First-principles data

Task: estimate the MACE-MPA-0 (machine-learned potential) result for NaVO2 (space group R-3m) (remark: not the ground state).
Answer: volume 11.2 Å³/atom

Q: What does LAK give for TaHfC2 (space group P4/mmm) (under an applied pressure of 5 GPa)?
A: The density of states within about 0.2 eV of the Fermi energy is 0.230 states/eV per atom and the ⟨v_F⟩ is 9.151 10⁵ m/s.

Q: What does PBE+D3(BJ) give for CuGaAsCl (space group I212121)?
A: The volume is 21.9 Å³/atom.

Q: What does PBE give for Fe5Co2Ni3 (space group P2/m) (-1% uniaxial strain along [010])?
A: The density of states within about 0.2 eV of the Fermi energy is 0.959 states/eV per atom, the spin polarization around the Fermi energy is -36.15 % and the largest on-site spin moment is 2.519 Bohr magnetons.

Q: What does LDA give for Sc3CoC4 (space group Immm) ((001) biaxial strain, ε = -2%)?
A: The density of states within about 0.2 eV of the Fermi energy is 0.393 states/eV per atom.

Q: What does MACE-MPA-0 (machine-learned potential) give for Sn3Si2 (space group R3m)?
A: The C44 is 15.87 GPa.

Task: estimate the PBEsol result for magnesium scandium sulfide (space group Fd-3m) (starting from the I41/amd structure).
Answer: volume 21.1 Å³/atom
Measurements on MgSc2S4 (Fd-3m) find a volume of 21.43 Å³/atom (diffraction).

Q: What does PBEsol give for Hf2MoN3 (space group P-3m1) (remark: doubtful: it includes the strain energy of another functional's geometry)?
A: The ΔH_f is -1.42 eV atom⁻¹.